Simulation summary

GGA-PBEsol predicts that CsCl-type ScCu has a V/N of 16.6 Å3/atom. As measured, ScCu (Pm-3m) has a volume of 17.26 Å³/atom (diffraction).
B3LYP predicts that LiI (Fm-3m, No. 225) (P = 1 GPa) has a computed minimum direct band gap of 5.957 eV. When LiI (rock salt, Fm-3m) at ambient pressure is measured, the band gap is 6.1 eV (mostly low-temperature values).